Relaxed structures from a DFT study of Hf on C's site in Si2CN4 (Aea2)

They can include metastable forms and reference structures, such as a clean host or a free molecule. Learned potentials proposed many of the starting structures, and made any amorphous part.

A periodic cell (C11HfN48Si24, charge -2), relaxed in r2SCAN:
84
Lattice="10.9346 0 0 5.4673 -6.963 -7.2743 5.4673 6.963 -7.2743" pbc="T T T"
C 16.403 0.071 -14.275
N 19.106 1.108 -12.359
N 13.779 -1.195 -11.813
C 13.686 0.011 -11.823
C 19.195 0.005 -11.774
N 13.601 1.218 -11.762
N 19.33 -1.112 -11.372
Si 7.752 -4.017 -9.755
Si 10.47 -2.76 -9.69
Si 15.925 -2.803 -9.681
Si 11.496 2.895 -9.702
Si 8.767 4.205 -9.709
Si 13.208 -4.239 -9.617
N 10.976 1.282 -9.552
Si 16.989 2.853 -9.649
Si 14.269 4.265 -9.619
C 10.94 0.074 -9.499
N 10.894 -1.129 -9.396
N 16.193 -1.144 -9.446
C 16.462 0.026 -9.44
N 16.733 1.202 -9.383
N 17.192 -3.696 -8.957
N 11.672 -3.746 -8.931
N 14.41 -3.167 -8.941
N 8.962 -3.109 -8.918
N 7.571 3.239 -8.923
N 13.011 3.223 -8.933
N 15.759 3.763 -8.866
N 10.286 3.882 -8.94
Hf 14.773 -6.808 -7.431
N 12.885 0.908 -7.392
N 16.418 -5.86 -7.312
Si 6.018 -4.295 -7.319
Si 11.481 -4.069 -7.265
Si 14.287 -2.819 -7.268
Si 13.076 2.608 -7.297
Si 10.44 4.197 -7.251
Si 8.735 -2.802 -7.244
C 13.459 -0.133 -7.185
Si 7.71 2.875 -7.244
Si 15.686 3.909 -7.131
N 11.065 -5.693 -6.965
N 8.315 -1.175 -6.96
C 8.213 0.029 -7.017
N 8.109 1.232 -7.031
N 10.818 5.832 -6.963
N 14.014 -1.18 -6.949
N 7.563 -3.846 -6.516
N 12.998 -3.711 -6.523
N 15.783 -3.21 -6.524
N 10.275 -3.106 -6.487
N 6.228 3.24 -6.466
N 11.639 3.213 -6.522
N 8.928 3.839 -6.492
N 14.431 2.978 -6.391
N 15.072 5.332 -6.353
Si 14.371 4.272 -5.024
Si 13.191 -4.182 -4.883
Si 4.984 -2.827 -4.868
Si 7.742 -4.114 -4.821
Si 10.467 -2.767 -4.806
Si 6.055 2.813 -4.795
Si 11.556 2.902 -4.829
Si 8.753 4.139 -4.796
N 5.245 -1.19 -4.573
N 10.937 -1.158 -4.555
C 5.474 -0.004 -4.604
C 11.064 0.047 -4.578
N 5.65 1.185 -4.604
N 11.227 1.242 -4.561
N 11.677 -3.815 -4.08
N 6.226 -3.73 -4.094
N 3.478 -3.253 -4.084
N 8.94 -3.092 -4.051
N 13.044 3.358 -4.13
N 4.853 3.797 -4.06
N 10.292 3.829 -4.09
N 7.596 3.089 -4.045
C 8.095 -0.006 -2.55
N 2.9 -1.122 -2.267
C 2.792 0.086 -2.301
N 2.693 1.287 -2.3
N 8.74 -1.034 -1.902
N 8.138 1.15 -1.782

A periodic cell (C23HfN96Si48, charge -4), relaxed in r2SCAN with forces of up to 0.14 eV/Å left:
168
Lattice="0 -13.9259 0 0 0 -14.5487 10.9346 -6.963 -7.2743" pbc="T T T"
N 10.182 -16.893 -21.08
Si 7.634 -18.055 -19.388
Si 10.37 -16.703 -19.376
Si 8.773 -9.74 -19.432
C 10.888 -13.895 -19.068
N 8.392 -8.128 -19.082
C 8.211 -6.939 -19.142
N 7.998 -5.753 -19.116
N 10.66 -15.076 -18.976
N 7.534 -10.714 -18.684
N 8.829 -17.074 -18.641
N 10.259 -10.136 -18.649
Si 8.704 -16.775 -16.958
Si 7.69 -11.117 -17.02
Si 4.958 -9.8 -17.02
Si 10.43 -9.798 -16.978
Si 5.938 -4.145 -16.962
N 5.471 -8.181 -16.908
N 8.075 -12.756 -16.811
C 5.508 -6.98 -16.81
C 8.198 -13.954 -16.748
N 5.563 -5.779 -16.674
N 8.327 -15.149 -16.624
N 10.78 -8.183 -16.648
N 2.827 -14.983 -16.373
N 6.178 -10.771 -16.259
N 3.451 -10.094 -16.26
N 7.479 -17.75 -16.224
N 10.221 -17.163 -16.23
N 8.908 -10.18 -16.234
N 4.764 -3.144 -16.217
Si 7.63 -18.129 -14.554
Si 10.382 -16.81 -14.558
Hf 1.641 -13.935 -14.573
Si 6.006 -11.145 -14.581
Si 8.747 -9.844 -14.557
Si 3.387 -9.575 -14.594
N 3.571 -7.872 -14.613
Si 4.928 -16.759 -14.532
Si 0.635 -10.779 -14.488
Si 2.184 -4.093 -14.535
N 0.073 -1.131 -14.476
N 5.695 -12.786 -14.362
C 3.042 -6.801 -14.44
N 10.721 -15.165 -14.295
C 5.551 -13.981 -14.318
C 10.93 -13.978 -14.319
N 8.374 -8.217 -14.281
C 8.197 -7.025 -14.33
N 8.025 -5.833 -14.324
N 5.463 -15.181 -14.23
N 2.548 -5.721 -14.23
N 6.122 -17.795 -13.797
N 8.866 -17.178 -13.804
N 7.533 -10.815 -13.824
N 4.82 -10.185 -13.827
N 10.261 -10.198 -13.805
N 2.034 -10.061 -13.762
N 0.652 -3.819 -13.814
N 3.415 -3.143 -13.797
N 0.87 -12.236 -13.737
C 2.686 -13.945 -12.466
Si 1.979 -11.381 -12.469
Si 8.703 -16.814 -12.127
Si 7.662 -11.158 -12.14
Si 4.873 -9.89 -12.123
Si 10.41 -9.825 -12.128
Si 5.958 -4.222 -12.114
Si 0.55 -4.128 -12.145
Si 3.245 -2.691 -12.107
N 8.305 -15.186 -11.899
C 8.188 -13.986 -11.92
N 8.085 -12.785 -11.889
N 2.796 -12.749 -11.865
N 5.391 -8.259 -11.894
N 10.774 -8.194 -11.894
C 5.503 -7.062 -11.902
C 10.924 -6.997 -11.899
N 5.64 -5.858 -11.851
N 3.012 -15.039 -11.759
N 0.159 -5.744 -11.8
N 7.494 -17.783 -11.372
N 10.226 -17.131 -11.378
N 6.152 -10.836 -11.389
N 0.641 -10.735 -11.406
N 3.383 -10.176 -11.421
N 8.885 -10.187 -11.406
N 2.054 -3.779 -11.38
N 4.766 -3.242 -11.372
Si 0.544 -11.127 -9.767
Si 3.247 -9.855 -9.796
Si 7.647 -18.107 -9.682
Si 4.916 -16.772 -9.718
Si 10.359 -16.729 -9.704
Si 5.987 -11.161 -9.707
Si 8.741 -9.815 -9.726
Si 2.213 -4.18 -9.728
N 10.574 -15.064 -9.499
C 10.894 -13.903 -9.49
N 0.161 -12.757 -9.455
N 8.339 -8.18 -9.546
C 2.749 -7.009 -9.48
C 8.204 -6.987 -9.482
C 0.018 -0.025 -9.464
N 5.359 -15.176 -9.392
C 5.506 -13.981 -9.434
N 5.715 -12.795 -9.377
N 2.925 -8.198 -9.431
N 2.579 -5.808 -9.449
N 8.047 -5.793 -9.379
N 8.842 -17.102 -8.955
N 2.014 -10.74 -8.95
N 7.501 -10.744 -8.971
N 4.753 -10.209 -8.964
N 10.218 -10.194 -8.969
N 6.126 -17.758 -8.942
N 0.699 -3.826 -8.947
N 3.422 -3.228 -8.935
Si 8.671 -16.685 -7.286
Si 2.183 -11.118 -7.295
Si 7.714 -11.044 -7.29
Si 4.91 -9.807 -7.308
Si 10.48 -9.618 -7.307
Si 0.557 -4.189 -7.274
Si 5.977 -4.15 -7.26
Si 3.255 -2.837 -7.276
N 8.122 -15.081 -7.124
C 2.716 -13.941 -7.06
C 8.127 -13.874 -7.086
N 5.253 -8.161 -7.07
N 2.874 -15.136 -7.036
N 2.554 -12.748 -7.029
N 8.123 -12.669 -6.995
C 5.439 -6.971 -7.047
N 0.201 -5.826 -7.007
N 5.622 -5.78 -6.962
N 6.171 -10.722 -6.556
N 8.905 -10.049 -6.558
N 7.487 -17.693 -6.515
N 0.678 -10.773 -6.508
N 3.406 -10.165 -6.526
N 2.053 -3.806 -6.501
N 4.758 -3.187 -6.502
Si 6.025 -11.099 -4.888
Si 4.911 -16.715 -4.825
Si 0.534 -11.142 -4.824
Si 3.245 -9.821 -4.84
Si 2.234 -4.118 -4.806
N 5.418 -15.124 -4.61
C 5.515 -13.922 -4.635
N 0.089 -12.758 -4.607
N 5.707 -12.734 -4.648
N 2.881 -8.164 -4.599
C 2.778 -6.958 -4.608
N 2.681 -5.751 -4.569
N 6.105 -17.731 -4.093
N 2.045 -10.794 -4.071
N 4.782 -10.171 -4.14
N 0.691 -3.822 -4.1
N 3.389 -3.066 -4.061
C 2.842 -13.845 -2.61
Si 0.55 -4.127 -2.402
Si 2.191 -11.169 -2.347
Si 3.216 -2.626 -2.348
N 0.268 -5.779 -2.164
N 2.365 -12.784 -1.861
N 0.676 -10.616 -1.664
N 2.053 -3.749 -1.67

A periodic cell (C23HfN96Si48, charge -4), relaxed in r2SCAN:
168
Lattice="0 -13.9259 0 0 0 -14.5487 10.9346 -6.963 -7.2743" pbc="T T T"
N 10.913 -19.475 -21.375
N 10.23 -16.826 -21.107
C 8.425 -7.056 -19.621
Si 7.691 -18.326 -19.386
Si 10.322 -16.71 -19.408
Si 8.752 -9.788 -19.415
N 8.315 -8.245 -19.01
N 7.929 -5.976 -18.995
N 10.56 -15.094 -18.933
N 8.851 -17.201 -18.658
N 7.535 -10.853 -18.639
N 10.257 -10.281 -18.636
Si 8.699 -16.798 -17.009
Si 7.69 -11.133 -16.966
Si 4.968 -9.787 -16.974
Si 10.404 -9.798 -17.014
Si 5.988 -4.179 -16.978
N 10.784 -8.16 -16.763
N 8.313 -15.162 -16.746
C 8.17 -13.966 -16.718
N 5.336 -8.163 -16.721
C 5.46 -6.964 -16.71
N 8.016 -12.771 -16.617
N 5.541 -5.767 -16.605
N 7.492 -17.73 -16.212
N 10.217 -17.125 -16.227
N 6.18 -10.747 -16.197
N 8.923 -10.188 -16.198
N 3.45 -10.129 -16.228
N 4.79 -3.151 -16.232
Si 4.92 -16.696 -14.562
Si 10.373 -16.725 -14.566
Si 3.279 -9.726 -14.559
Si 7.643 -18.045 -14.538
Si 6.028 -11.061 -14.512
Si 0.458 -11.043 -14.51
Si 8.766 -9.759 -14.544
Si 2.249 -4.141 -14.547
N 10.749 -15.084 -14.355
C 2.957 -6.879 -14.401
N 2.971 -5.676 -14.415
N 5.311 -15.064 -14.334
C 5.489 -13.874 -14.299
N 2.979 -8.082 -14.339
N 8.422 -8.116 -14.334
C 8.209 -6.93 -14.314
N 5.679 -12.687 -14.202
N 8.002 -5.745 -14.234
N 0.096 -1.501 -14.101
N 6.137 -17.649 -13.805
N 8.869 -17.071 -13.801
N 7.538 -10.685 -13.759
N 2.033 -10.597 -13.807
N 4.795 -10.096 -13.792
N 10.271 -10.108 -13.768
N 0.714 -4.157 -13.801
N 3.405 -3.083 -13.792
Si 2.163 -11.039 -12.17
Si 8.692 -16.71 -12.118
Si 7.709 -11.013 -12.066
Si 4.934 -9.735 -12.112
Si 10.418 -9.744 -12.079
Si 0.582 -4.234 -12.1
Si 5.975 -4.101 -12.134
Si 3.259 -2.73 -12.114
N 5.489 -5.711 -11.962
N 8.317 -15.058 -11.938
C 2.735 -13.85 -11.892
C 8.211 -13.856 -11.891
N 2.572 -12.659 -11.911
N 10.88 -8.128 -11.863
C 5.423 -6.911 -11.911
N 2.96 -15.031 -11.774
N 8.107 -12.653 -11.804
N 5.312 -8.112 -11.833
C 0.015 -6.99 -11.675
N 0.407 -5.851 -11.59
N 7.487 -17.687 -11.393
N 10.222 -17.047 -11.38
N 0.677 -10.652 -11.383
N 6.16 -10.697 -11.37
N 3.414 -10.104 -11.375
N 2.077 -3.73 -11.36
N 4.783 -3.115 -11.374
N 8.898 -10.017 -11.323
N 7.869 -6.008 -9.83
Si 7.673 -18.274 -9.741
Si 4.986 -16.731 -9.692
Si 10.331 -16.746 -9.675
Si 0.515 -11.091 -9.736
Si 6.013 -11.062 -9.695
Si 3.253 -9.755 -9.702
Si 2.235 -4.093 -9.691
Si 8.78 -9.639 -9.574
C 5.494 -13.903 -9.475
N 0.198 -12.736 -9.497
N 5.623 -12.703 -9.49
C 0.006 -0.003 -9.538
N 5.361 -15.1 -9.405
N 10.471 -15.068 -9.423
N 2.888 -8.119 -9.429
C 2.765 -6.917 -9.444
N 2.644 -5.718 -9.394
N 6.156 -17.754 -8.967
N 8.863 -17.244 -8.953
N 8.678 -8.081 -8.981
N 2.021 -10.71 -8.95
N 7.496 -10.686 -8.94
N 10.229 -10.358 -8.922
N 4.755 -10.14 -8.94
C 8.494 -6.742 -8.92
N 0.72 -3.744 -8.933
N 3.45 -3.123 -8.942
Si 8.671 -16.811 -7.291
Si 7.67 -11.163 -7.29
Si 2.177 -11.078 -7.276
Si 4.946 -9.805 -7.259
Si 6.017 -4.192 -7.292
Si 0.551 -4.098 -7.265
Si 3.311 -2.798 -7.263
N 8.01 -15.246 -7.158
C 7.976 -14.04 -7.182
N 7.89 -12.839 -7.169
Si 10.485 -9.93 -7.218
C 0 -6.928 -7.068
N 5.512 -5.79 -7.054
N 2.968 -15.085 -6.979
C 2.739 -13.903 -7.033
N 2.51 -12.719 -7.027
N 5.289 -8.186 -6.971
C 5.429 -6.989 -7.04
Hf 9.689 -7.02 -7.026
N 0.187 -5.738 -6.999
N 7.526 -17.851 -6.525
N 6.146 -10.79 -6.521
N 0.671 -10.698 -6.519
N 8.927 -10.371 -6.492
N 3.415 -10.15 -6.516
N 2.067 -3.743 -6.522
N 4.814 -3.19 -6.526
Si 2.223 -4.122 -4.85
Si 4.986 -16.788 -4.844
Si 0.511 -11.055 -4.835
Si 6.025 -11.136 -4.84
Si 3.281 -9.786 -4.838
N 2.631 -5.756 -4.664
N 5.37 -15.158 -4.577
C 5.472 -13.958 -4.612
C 0.031 -13.888 -4.606
N 5.562 -12.755 -4.588
N 0.153 -12.688 -4.598
N 2.923 -8.148 -4.574
C 2.778 -6.951 -4.642
N 6.155 -17.787 -4.101
N 2.035 -10.715 -4.093
N 4.793 -10.163 -4.096
N 0.706 -3.788 -4.101
N 3.441 -3.164 -4.104
Si 2.172 -11.053 -2.397
Si 0.564 -4.188 -2.417
Si 3.273 -2.783 -2.427
N 0.47 -5.882 -2.26
N 2.952 -15.065 -2.219
C 2.717 -13.882 -2.202
N 2.518 -12.694 -2.167
C 0 -6.992 -2.222
N 0.7 -10.607 -1.665
N 2.066 -3.744 -1.673

A periodic cell (C11HfN48Si24, charge -3, atomic moments summing to 0.7 μB), relaxed in r2SCAN with forces of up to 0.40 eV/Å left:
84
Lattice="10.9346 0 0 5.4673 -6.963 -7.2743 5.4673 6.963 -7.2743" pbc="T T T"
Hf 12.244 0.011 -14.305
C 16.388 -0.003 -14.331
C 13.454 0.013 -12.312
C 19.088 -0.083 -11.889
N 18.917 1.112 -11.864
N 19.217 -1.284 -11.837
N 13.545 1.214 -11.769
N 13.879 -1.085 -11.727
Si 13.144 -4.155 -9.703
Si 10.39 -2.853 -9.711
Si 15.839 -2.772 -9.695
Si 11.427 2.825 -9.713
Si 16.945 2.815 -9.686
Si 14.196 4.106 -9.675
Si 8.704 4.248 -9.729
Si 7.621 -4.24 -9.617
N 10.721 -1.203 -9.488
C 10.899 -0.008 -9.504
N 16.057 -1.128 -9.362
C 16.419 0.015 -9.432
N 11.052 1.188 -9.445
N 16.811 1.154 -9.425
N 11.632 -3.776 -8.938
N 17.09 -3.639 -8.936
N 8.899 -3.239 -8.942
N 14.345 -3.204 -8.935
N 12.927 3.192 -8.929
N 7.488 3.285 -8.933
N 15.661 3.641 -8.921
N 10.21 3.79 -8.944
Si 11.46 -4.147 -7.268
Si 8.73 -2.812 -7.278
Si 14.163 -2.816 -7.271
Si 7.677 2.826 -7.277
Si 13.086 2.803 -7.263
Si 10.361 4.142 -7.267
Si 5.92 -4.072 -7.247
C 8.375 0.053 -7.165
N 8.343 1.259 -7.175
Si 15.923 4.034 -7.221
N 13.538 -1.247 -7.09
N 8.448 -1.148 -7.113
C 13.487 -0.044 -7.094
N 11.043 -5.767 -7.032
N 13.397 1.156 -7.041
N 10.809 5.761 -7.031
N 5.418 -5.58 -6.94
N 5.626 5.467 -6.881
N 12.984 -3.844 -6.518
N 7.481 -3.656 -6.504
N 10.251 -3.172 -6.514
N 15.696 -2.938 -6.538
N 6.121 2.824 -6.529
N 11.575 3.17 -6.498
N 14.342 3.678 -6.505
N 8.838 3.857 -6.514
Si 7.654 -4.187 -4.856
Si 13.138 -4.203 -4.843
Si 4.915 -2.802 -4.847
Si 10.382 -2.838 -4.827
Si 6.025 2.743 -4.822
Si 11.427 2.82 -4.809
Si 14.188 4.055 -4.84
Si 8.686 4.295 -4.823
N 10.793 -1.208 -4.581
C 10.895 -0.007 -4.597
N 10.981 1.197 -4.569
N 5.323 -1.199 -4.505
C 5.491 -0.014 -4.433
N 5.685 1.169 -4.287
N 6.134 -3.759 -4.095
N 11.616 -3.81 -4.099
N 3.416 -3.237 -4.104
N 8.86 -3.143 -4.091
N 12.977 3.062 -4.068
N 7.525 3.19 -4.096
N 4.777 3.723 -4.102
N 10.233 3.831 -4.097
N 3.025 -1.042 -2.538
C 8.223 -0.02 -2.157
N 8.008 1.167 -2.177
N 8.417 -1.21 -2.101
C 2.473 -0.167 -1.763
N 2.318 1.133 -1.759

A periodic cell (C11HfN48Si24, charge +1, atomic moments summing to 0.7 μB), relaxed in r2SCAN with forces of up to 0.25 eV/Å left:
84
Lattice="10.9346 0 0 5.4673 -6.963 -7.2743 5.4673 6.963 -7.2743" pbc="T T T"
C 16.407 -0.025 -14.281
Hf 10.918 0.014 -12.756
N 19.822 -0.973 -12.026
N 12.957 0.963 -12.044
C 13.589 -0.104 -11.936
C 19.2 0.096 -11.9
N 14.042 -1.198 -11.813
N 18.772 1.199 -11.748
Si 13.167 -4.185 -9.691
Si 7.685 -4.113 -9.713
Si 10.439 -2.864 -9.683
Si 15.89 -2.841 -9.706
Si 11.425 2.821 -9.712
Si 16.899 2.837 -9.701
Si 14.161 4.087 -9.716
Si 8.702 4.159 -9.688
N 10.949 1.176 -9.641
N 16.297 -1.205 -9.529
C 10.923 -0.027 -9.51
C 16.39 0 -9.529
N 16.48 1.205 -9.499
N 10.893 -1.232 -9.442
N 8.905 -3.157 -8.954
N 14.367 -3.179 -8.951
N 12.954 3.104 -8.959
N 7.489 3.169 -8.951
N 11.638 -3.847 -8.94
N 17.098 -3.808 -8.948
N 10.223 3.777 -8.944
N 15.689 3.81 -8.948
Si 11.466 -4.173 -7.258
Si 5.92 -4.131 -7.269
Si 8.714 -2.843 -7.272
Si 14.181 -2.781 -7.284
Si 7.67 2.765 -7.284
Si 13.152 2.816 -7.27
Si 10.405 4.122 -7.27
Si 15.933 4.139 -7.267
N 13.669 -1.187 -7.055
N 8.149 1.16 -7.077
N 8.276 -1.246 -6.959
C 8.208 -0.043 -7.045
C 13.644 0.018 -7.034
N 13.606 1.222 -6.957
N 10.798 5.741 -6.985
N 11.082 -5.79 -6.946
N 5.242 -5.612 -6.798
N 5.653 5.627 -6.79
N 7.497 -3.849 -6.561
N 14.359 3.836 -6.554
N 12.991 -3.799 -6.52
N 10.241 -3.184 -6.534
N 15.727 -2.999 -6.542
N 6.133 3.013 -6.538
N 11.623 3.142 -6.53
N 8.881 3.761 -6.528
Si 7.585 -4.206 -4.895
Si 10.337 -2.815 -4.857
Si 8.781 4.06 -4.851
Si 14.273 4.198 -4.887
Si 13.081 -4.071 -4.838
Si 4.909 -2.763 -4.848
Si 6.018 2.78 -4.844
Si 11.525 2.793 -4.849
N 10.52 -1.15 -4.585
C 10.926 -0.01 -4.601
N 11.33 1.131 -4.571
C 5.457 0.011 -4.485
N 5.257 -1.175 -4.448
N 5.654 1.196 -4.436
N 6.11 -3.78 -4.119
N 11.596 -3.701 -4.09
N 8.863 -3.367 -4.104
N 3.408 -3.19 -4.094
N 7.519 3.195 -4.09
N 13.001 3.345 -4.101
N 10.263 3.691 -4.096
N 4.824 3.803 -4.106
N 8.231 -1.258 -2.292
C 8.179 -0.051 -2.271
C 2.752 0.022 -2.252
N 2.643 1.223 -2.299
N 2.874 -1.177 -2.165
N 8.11 1.154 -2.213

A periodic cell (C11HfN48Si24, charge +1, atomic moments summing to 0.7 μB), relaxed in r2SCAN with forces of up to 0.15 eV/Å left:
84
Lattice="10.9346 0 0 5.4673 -6.963 -7.2743 5.4673 6.963 -7.2743" pbc="T T T"
C 16.321 0.081 -14.264
N 19.328 -1.176 -11.965
C 19.19 0.02 -11.939
N 19.048 1.216 -11.857
N 13.817 -1.204 -11.769
C 13.654 -0.009 -11.783
N 13.505 1.19 -11.717
Si 7.728 -4.065 -9.733
Si 13.092 -4.132 -9.667
Si 15.873 -2.876 -9.71
Si 10.409 -2.729 -9.696
Si 16.951 2.723 -9.69
Si 11.416 2.921 -9.661
Si 8.647 4.174 -9.669
Si 14.244 4.166 -9.647
N 10.72 -1.08 -9.482
C 16.399 -0.07 -9.451
N 16.209 -1.255 -9.444
C 10.879 0.116 -9.43
N 16.583 1.119 -9.396
N 11.028 1.311 -9.315
N 17.156 -3.768 -8.976
N 11.62 -3.683 -8.912
N 14.386 -3.286 -8.931
N 8.911 -3.138 -8.917
N 7.511 3.121 -8.918
N 12.939 3.328 -8.923
N 15.757 3.724 -8.932
N 10.201 3.956 -8.944
N 16.563 -5.86 -7.727
Si 6.001 -4.246 -7.315
Si 14.222 -2.864 -7.267
Si 13.095 2.805 -7.281
Si 11.436 -4.066 -7.241
Si 8.689 -2.837 -7.224
N 13.371 1.141 -7.164
Si 7.703 2.722 -7.239
Si 15.931 3.935 -7.175
Si 10.353 4.222 -7.239
N 13.937 -1.206 -7.063
C 13.657 -0.033 -7.133
N 11 -5.685 -7.008
C 8.24 -0.051 -7.013
N 8.304 1.153 -7.047
N 5.555 5.488 -6.954
N 8.188 -1.255 -6.914
N 10.697 5.848 -6.921
N 7.517 -3.903 -6.5
N 12.959 -3.757 -6.5
N 15.711 -3.305 -6.502
N 10.238 -3.075 -6.469
N 6.149 2.842 -6.487
N 11.589 3.222 -6.536
N 14.37 3.648 -6.506
N 8.838 3.809 -6.506
Si 4.922 -2.845 -4.851
Si 11.47 2.849 -4.869
Si 14.229 4.154 -4.878
Si 7.655 -4.164 -4.795
Si 13.136 -4.142 -4.834
Si 10.404 -2.795 -4.781
Si 5.98 2.723 -4.777
Si 8.693 4.138 -4.825
N 5.309 -1.214 -4.67
N 11.181 1.167 -4.669
C 5.442 -0.028 -4.52
C 11.005 -0.011 -4.539
N 10.857 -1.2 -4.267
N 5.569 1.154 -4.295
N 6.132 -3.78 -4.068
N 11.605 -3.832 -4.083
N 3.385 -3.118 -4.074
N 8.858 -3.116 -4.062
N 7.505 3.131 -4.07
N 12.978 3.231 -4.118
N 10.219 3.735 -4.102
N 4.789 3.792 -4.086
C 2.678 0.036 -2.254
N 2.746 1.224 -2.338
N 2.44 -1.18 -2.086
C 8.315 0.04 -2.088
N 7.833 1.125 -2.119
N 8.907 -1.055 -1.993
Hf 11.111 -0.676 -1.343

A periodic cell (C11HfN48Si24), relaxed in r2SCAN with forces of up to 0.22 eV/Å left:
84
Lattice="10.9346 0 0 5.4673 -6.963 -7.2743 5.4673 6.963 -7.2743" pbc="T T T"
C 11.017 -0.064 -14.36
C 16.329 0.066 -14.355
N 13.711 -1.212 -12.021
N 19.243 -1.199 -11.958
C 13.668 -0.003 -11.987
C 19.139 0.003 -11.964
N 13.625 1.206 -12.007
N 19.033 1.204 -11.94
Si 7.78 -4.114 -9.669
Si 13.134 -4.148 -9.694
Si 10.43 -2.762 -9.71
Si 15.888 -2.828 -9.703
Si 11.457 2.828 -9.704
Si 16.919 2.764 -9.714
Si 8.634 4.12 -9.668
Si 14.213 4.144 -9.696
N 11.059 -1.197 -9.522
C 11.042 0.01 -9.494
C 16.305 -0.01 -9.499
N 16.298 1.195 -9.538
N 16.286 -1.213 -9.41
N 11.051 1.213 -9.416
N 11.605 -3.813 -8.954
N 17.113 -3.8 -8.982
N 14.359 -3.167 -8.961
N 8.877 -2.885 -8.987
N 7.536 2.888 -8.988
N 12.988 3.165 -8.962
N 10.236 3.804 -8.982
N 15.741 3.808 -8.955
Si 6.098 -4.177 -7.324
Si 11.522 -4.115 -7.275
Si 14.261 -2.813 -7.28
Si 8.789 -2.746 -7.283
Si 7.625 2.748 -7.283
Si 13.088 2.814 -7.28
Si 15.826 4.116 -7.277
Si 10.316 4.179 -7.323
N 6.178 -5.963 -7.196
N 10.234 5.966 -7.195
N 14.052 -1.149 -7.003
C 13.672 0 -7.028
N 13.292 1.149 -7.009
N 16.003 5.813 -6.955
N 11.344 -5.812 -6.945
C 8.203 0.001 -6.855
N 8.575 -1.143 -6.808
N 7.831 1.145 -6.808
N 7.554 -3.71 -6.532
N 13.007 -3.714 -6.523
N 15.736 -3.353 -6.526
N 10.269 -3.235 -6.52
N 6.147 3.242 -6.52
N 11.616 3.359 -6.526
N 8.864 3.706 -6.532
N 14.344 3.712 -6.523
Si 7.715 -4.105 -4.865
Si 13.171 -4.123 -4.85
Si 4.959 -2.863 -4.858
Si 10.448 -2.802 -4.851
Si 5.963 2.806 -4.852
Si 11.457 2.869 -4.859
Si 8.696 4.101 -4.866
Si 14.178 4.129 -4.853
N 5.397 -1.231 -4.714
C 5.463 -0.025 -4.695
C 10.946 0.03 -4.692
N 11.029 1.235 -4.721
N 10.842 -1.173 -4.634
N 5.55 1.18 -4.645
N 6.191 -3.821 -4.111
N 11.646 -3.792 -4.105
N 3.447 -3.175 -4.094
N 8.926 -3.16 -4.096
N 7.487 3.153 -4.095
N 12.967 3.184 -4.094
N 4.768 3.801 -4.104
N 10.222 3.823 -4.111
C 8.205 -0.001 -2.177
N 8.333 -1.2 -2.144
N 8.078 1.198 -2.135
N 2.516 -1.427 -1.88
N 2.965 1.431 -1.886
Hf 2.742 0.003 -0.696

A periodic cell (C11HfN48Si24, charge +2), relaxed in HSE06 with forces of up to 0.31 eV/Å left:
84
Lattice="10.9346 0 0 5.4673 -6.963 -7.2743 5.4673 6.963 -7.2743" pbc="T T T"
C 16.218 0.119 -14.326
N 13.646 -1.096 -12.113
N 19.371 -1.103 -11.967
C 19.177 0.08 -11.948
N 18.986 1.264 -11.888
C 13.653 0.092 -11.767
N 13.617 1.262 -11.595
Si 7.644 -4.118 -9.775
Si 13.118 -4.131 -9.676
Si 10.366 -2.807 -9.707
Si 15.881 -2.85 -9.666
Si 11.396 2.829 -9.662
Si 16.892 2.775 -9.727
Si 8.662 4.157 -9.699
Si 14.157 4.179 -9.659
N 10.673 -1.159 -9.478
C 16.462 -0.06 -9.463
N 16.57 1.134 -9.495
N 16.361 -1.256 -9.389
C 10.822 0.031 -9.441
N 10.966 1.223 -9.358
N 17.068 -3.928 -8.959
N 14.345 -3.153 -8.954
N 7.474 3.147 -8.954
N 15.661 3.707 -8.956
N 10.189 3.878 -8.952
N 11.603 -3.742 -8.942
N 8.863 -3.242 -8.938
N 12.922 3.192 -8.948
Si 6.052 -4.352 -7.265
Si 11.47 -4.052 -7.265
Si 8.706 -2.847 -7.269
Si 14.241 -2.809 -7.273
Si 7.64 2.733 -7.292
Si 13.057 2.822 -7.276
Si 15.825 4.018 -7.292
Si 10.304 4.261 -7.286
N 6.449 -6.059 -7.051
N 11.175 -5.74 -7.007
N 8.283 -1.228 -7.038
N 14.049 -1.135 -7
C 8.201 -0.035 -7.036
C 13.685 0.015 -7.017
N 8.136 1.167 -6.987
N 13.327 1.167 -6.991
N 10.197 5.982 -7.049
Hf 7.541 6.233 -7.002
N 5.804 5.41 -6.864
N 8.738 3.89 -6.552
N 7.525 -3.837 -6.471
N 12.96 -3.684 -6.516
N 15.701 -3.415 -6.52
N 10.22 -3.15 -6.509
N 6.109 3.033 -6.521
N 11.553 3.351 -6.539
N 14.312 3.771 -6.541
Si 13.108 -4.082 -4.851
Si 4.935 -2.873 -4.878
Si 11.401 2.921 -4.875
Si 14.18 4.211 -4.88
Si 7.667 -4.075 -4.767
Si 10.387 -2.731 -4.838
N 5.387 -1.243 -4.775
Si 5.945 2.765 -4.804
Si 8.657 4.163 -4.821
C 5.503 -0.055 -4.673
C 10.909 0.093 -4.67
N 11.035 1.287 -4.668
N 10.792 -1.102 -4.625
N 5.627 1.134 -4.526
N 6.124 -3.817 -4.067
N 11.588 -3.738 -4.101
N 3.388 -3.085 -4.101
N 8.857 -3.057 -4.08
N 7.46 3.208 -4.081
N 12.904 3.315 -4.127
N 4.724 3.756 -4.1
N 10.176 3.866 -4.098
N 2.662 1.164 -2.572
C 2.681 0.009 -2.335
N 8.03 1.206 -2.164
C 8.21 0.022 -2.115
N 8.39 -1.162 -2.008
N 2.672 -1.168 -1.923
